Calculated properties

crystal  symmetry  case  theory  remark  result  experiment
In$_4$Sn intermetallic  No. 11  -  r2SCAN+rVV10  -  volume per atom 26.6 Å³ per atom  -
zincblende silver iodide  -  -  r2SCAN+D4  -  net magnetization 0.00 Bohr magnetons per atom  -
LaCu$_4$Ga intermetallic  No. 65  -  DFT (r2SCAN)  -  net magnetization 0.00 Bohr magnetons per atom  -
KNa$_4$LiBi$_2$ intermetallic  No. 166  -  r2SCAN+rVV10  -  formation enthalpy -0.48 eV per atom  -
PbTe$_2$F$_{10}$  No. 115  wavelength: 1064  at 1064 nm, r2SCAN carried to HSE06's gap by Miller's rule  -  effective NLO coefficient at 1064 nm for optimised phase-matching angles 0.95 pm/V; phase-matched second-harmonic figure of merit d_eff²/n³ at a fundamental wavelength of 1064 nm 0.24 pm²/V²; powder SHG coefficient at 1064 nm 0.90 pm/V; maximum SHG coefficient d for parallel pump and harmonic polarizations at 1064 nm 1.23 pm/V  -
Li$_2$MgRu intermetallic  No. 225  -  DFT (r2SCAN)  -  formation enthalpy 0.30 eV per atom  -
ε-vanadyl phosphate  No. 9  -  r2SCAN+rVV10  -  crystal density 3.39 g/cm^3; decomposition energy (negative if stable) 5 meV atom⁻¹; cohesive energy 5.72 eV per atom  -
LaTeF  P63/mmc  -  r2SCAN+rVV10 with independent particles and HSE06's gap  -  electronic contribution to the relative permittivity at the independent-particle level 6.94; variation of the optical absorption onset with polarisation 0.48 eV; maximum theoretical power conversion efficiency (PCE) of a solar absorber layer 500 nm thick 25.8 %; α at λ = 589 nm 2.18 per μm  -
RbSbTe$_2$  No. 227  -  r2SCAN+rVV10  -  frequency of the lowest-lying optical mode -40 cm^-1; max. Gamma-point phonon frequency (incl. LO/TO splitting) 146 cm^-1  -
lithium zinc oxide Li$_2$ZnO$_2$  No. 115  -  r2SCAN+D4  -  crystal density 3.96 g/cm^3; decomposition energy (negative if stable) 89 meV atom⁻¹  -
Y2AlSi2  Immm  -  DFT (r2SCAN)  -  crystal density 4.26 g/cm^3; decomposition energy (negative if stable) -6 meV atom⁻¹; cohesive energy 5.01 eV per atom; Fermi-level density of states 0.46 per eV per atom  -
aluminum thiophosphate (AlPS$_4$)  No. 112  -  hybrid DFT (HSE06)  -  calculated smallest direct band-gap energy E$_g$,dir 4.11 eV  -
PaGa3  I4/mmm  -  DFT (r2SCAN)  -  crystal density 9.24 g/cm^3; cohesive energy 3.92 eV per atom; Fermi-level density of states 0.799 per eV per atom  -
Rb$_2$LiPO$_4$  No. 36  -  hybrid DFT (HSE06)  -  calculated band-gap energy 6.35 eV  -
sodium cadmium zinc fluoride Na$_4$Cd$_3$ZnF$_{12}$  No. 146  -  DFT (r2SCAN)  -  formation enthalpy -2.68 eV per atom  -
cesium palladium chloride Cs$_2$PdCl$_5$  No. 123  -  r2SCAN+rVV10, for the best-conducting or the mean polarisation  -  ħω at interband Im ε = 1 (best-conducting or mean polarization) 2.46 eV  -
Na2SnBi  P4/mmm  -  r2SCAN+rVV10  -  formation enthalpy -0.30 eV per atom  -
iron boride Fe$_2$B$_3$  No. 194  compare: mixture  RPBE  -  volume V from the Hammer–Hansen–Nørskov functional (RPBE) 8.01 Å³ per atom; formation energy computed using the RPBE functional -0.206 eV per atom  -
ordered Hf$_{0.5}$Ti$_{0.5}$O$_2$  No. 13  -  DFT (r2SCAN)  -  electronic contribution to the dielectric constant 5.39; lowest Γ-point optical vibrational wavenumber 96 cm^-1; max. Gamma-point phonon frequency (incl. LO/TO splitting) 817 cm^-1  -
strontium gallium niobium oxide Sr$_2$GaNbO$_6$  No. 148  -  r2SCAN+rVV10  -  calculated smallest direct band-gap energy E$_g$,dir 3.97 eV  Sr2GaNbO6 (I4/m): band gap = 3.8 eV (powder, diffuse reflectance)
lead thorium fluoride PbThF$_6$  No. 187  -  r2SCAN+rVV10  -  net magnetization 0.00 Bohr magnetons per atom  -
BiI$_2$Cl  No. 71  -  r2SCAN+rVV10  -  hole effective mass in the heaviest direction 1.41 m_e; splitting between the top two valence bands at the VBM 0.78 eV; smallest splitting between the lowest and next conduction bands near the conduction band minimum 1.69 eV; closest approach in energy of the top valence band to the next lower band around the VBM 0.25 eV  -
lithium gold sulfide Li$_3$AuS$_2$  No. 72  -  r2SCAN+D4  -  volume per atom 16.9 Å³ per atom  volume = 17.04 Å³/atom (153 K, diffraction)
palladium indium telluride PdIn$_2$Te$_3$  No. 166  -  linear response in PBEsol  -  electron-phonon coupling constant λ 0.70  -
GeSiO4  P-421m  -  DFT (r2SCAN)  -  crystal density 2.97 g/cm^3; decomposition energy (negative if stable) 66 meV atom⁻¹; cohesive energy 5.67 eV per atom  -
TcIr$_3$PtBe$_3$ intermetallic  No. 99  -  DFT (r2SCAN)  -  formation enthalpy -0.58 eV per atom  -
GaSi2N2  P-3m1  wavelength: 633, thickness: 10  PBEsol, from the optical spectrum  -  Drude plasma frequency 5.40 eV  -
rubidium titanium selenide Rb$_2$TiSe$_3$  No. 63  -  r2SCAN+rVV10  -  net magnetization 0.00 Bohr magnetons per atom  -
Be$_2$ThTe$_2$Se$_2$  No. 66  -  DFT (r2SCAN)  -  volume per atom 24.8 Å³ per atom  -
thorium silicate (ThSiO$_4$)  No. 14  -  DFT (r2SCAN)  -  formation enthalpy -3.61 eV per atom  formation enthalpy = -2111 kJ/mol (by oxide melt solution calorimetry)
K5V3F20  P-1  -  DFT (r2SCAN)  -  crystal density 2.99 g/cm^3; decomposition energy (negative if stable) 29 meV atom⁻¹; cohesive energy 4.32 eV per atom  -
KBeBO$_3$  No. 9  -  r2SCAN+rVV10  without LO-TO splitting  highest Γ-point phonon frequency 1415 cm^-1  -